Computed values

Crystal & Space group & Case & experiment & Functional & Remark & Result \\
\hline
Ge3Si5 & Cmm2 & at 2 GPa & - & DFT (PBE) & without LO-TO splitting & highest-frequency Γ mode without LO–TO splitting 486 cm-1 \\
GaAlNAs & Pmm2 & - & - & LAK & - & near-Fermi-level density of states (DOS, window half-width ≈ 0.2 eV) 0.111 states/eV per atom \\
monoclinic sodium hydroxide & - & ε_[100] = -2%, uniaxial & - & HSE06@PBE & - & theoretical direct gap Eg,dir 4.633 eV \\
Ir2ZnB2 & I4/mmm & (001) plane strained biaxially by -2.4% & - & WC & doubtful & average in-plane stress (tensile positive) -8.391 GPa \\
BeBrCl & Pbam & ε_[001] = -2%, uniaxial & - & MACE-MPA-0+D3(BJ) (machine-learned potential) & - & average volume per atom 25.0 Å³ per atom \\
LiMgAlF6 & P-31c & - & - & DFT (PBE) & doubtful & mh* (harmonic average over directions) 2.507 m_e \\
Cd2Ga2O5 & P-3m1 & at 2 GPa & - & PBE0@PBE & - & theoretical direct gap Eg,dir 2.833 eV \\
SnGeSeTe & Pmc2_1 & (100) plane strained biaxially by +2% & - & r²SCAN+rVV10 & - & electron band mass 0.26 m_e \\
InGaS2 & R3m & - & - & r²SCAN+D3(BJ) & doubtful: it includes the strain energy of another functional's geometry & formation energy per atom -0.77 eV atom⁻¹ \\
TiMoS5 & Pmn2_1 & at 1 GPa & - & DFT (PBEsol) & doubtful: the cell's symmetry or starting geometry may have kept it from a lower structure & longest center-to-vertex distance in the S coordination polyhedron 2.465 angstrom; relative volume change -2.825 % \\
SnCdGe2Sb4 & Cm & - & - & DFT (PBEsol) & - & near-Fermi-level density of states (DOS, window half-width ≈ 0.2 eV) 0.402 states/eV per atom \\
PtPdTe4 & P2_1/c & - & - & DFT-LDA & doubtful: it includes the strain energy of another functional's geometry & formation energy per atom -0.26 eV atom⁻¹ \\
Ru2AsSi & Fm-3m & - & - & DFT (PBE) & - & formation energy per atom -0.22 eV atom⁻¹ \\
cubic strontium molybdate(IV) & Pm-3m & - & a = 3.975 Å (cubic perovskite, ceramic, 300 K, powder X-ray diffraction), density = 6.12 g/cm³ (perovskite, from unit-cell volume) & DFT (PBEsol) & - & cell length a 3.948 angstrom; density 6.250 g cm⁻³; average nearest-neighbor distance 2.137 angstrom \\
Fe8Co7Ni & P4/mmm & +0.5% biaxial strain in the (001) plane & - & EAM (force field) & - & average volume per atom 11.4 Å³ per atom \\
perovskite YGaO3 & Pnma & - & - & DFT (PBEsol) & - & transverse elastic wave velocity in the polycrystal 3.717 km s⁻¹; Debye temperature from elastic constants 557.0 K \\
BaSrHf2O6 & Fm-3m & - & - & PBE0@PBE & - & theoretical VBM–CBM gap 6.16 eV \\
Hf3GeO8 & C2/m & - & - & vdW-DF2 & - & formation energy per atom -3.21 eV atom⁻¹ \\
K4Ag2AsBi & Amm2 & (001) plane strained biaxially by -1.5% & - & DFT (PBEsol) & without LO-TO splitting & highest-frequency Γ mode without LO–TO splitting 212 cm-1 \\
AlB2-type molybdenum diboride & - & - & MoB2 (phase not stated): Young's modulus = 569 GPa & PET-OMat-S (machine-learned potential) & - & Voigt–Reuss–Hill shear modulus 154.9 GPa; Hill Young's modulus EH 392.6 GPa; C11 572.4 GPa; C12 108.9 GPa; C13 214.9 GPa; C33 336.8 GPa \\
Zn6S2SeTe3 & Cm & - & - & DFT-LDA & - & formation energy per atom -0.56 eV atom⁻¹ \\
InAlO3 & P6_3/mmc & cell parameters taken from InGaO3 & - & PBE0 & - & theoretical direct gap Eg,dir 4.257 eV \\
Sr2RuNbO6 & I4/m & - & - & DFT (PBE) & - & near-Fermi-level density of states (DOS, window half-width ≈ 0.2 eV) 0.318 states/eV per atom; electron spin polarization in an energy window around EF -82.30 %; largest atomic spin magnetic moment 0.796 Bohr magnetons \\
ZrNb4CrN6 & P3m1 & - & - & DFT (PBE) & doubtful: it includes the strain energy of another functional's geometry & formation energy per atom -1.04 eV atom⁻¹ \\
Mg2ZnO3 & P-3m1 & +0.8% uniaxial strain along [1-100] & - & HSE06@PBE & - & theoretical direct gap Eg,dir 5.073 eV \\
PHF2 & P2_12_12_1 & (001) plane strained biaxially by +1% & - & r²SCAN+D3(BJ) & doubtful & mh* (harmonic average over directions) 1.244 m_e \\
HfZr3O8 & P-4m2 & - & - & HSE06@PBE & - & theoretical direct gap Eg,dir 6.234 eV \\
CoMoSi & P-62m & at 3 GPa & - & BLYP & - & near-Fermi-level density of states (DOS, window half-width ≈ 0.2 eV) 1.008 states/eV per atom \\
Li2VF5 & C2/c & - & - & PBE+U & - & formation energy per atom -3.23 eV atom⁻¹ \\
GeScGaSe4 & I-4m2 & - & - & DFT (PBEsol) & - & density 5.425 g cm⁻³; average nearest-neighbor distance 2.659 angstrom; cell length a 5.370 angstrom; cell length c 10.68 angstrom; mean distance between the gallium site and the 6 closest atoms 2.667 angstrom \\
Nb2WMoS8 & Pmm2 & - & - & PBE+D3(BJ) & doubtful & near-Fermi-level density of states (DOS, window half-width ≈ 0.4 eV) 0.442 states/eV per atom \\
ZrSiC2 & P3m1 & - & - & DFT (PBEsol) & - & formation energy per atom 0.00 eV atom⁻¹ \\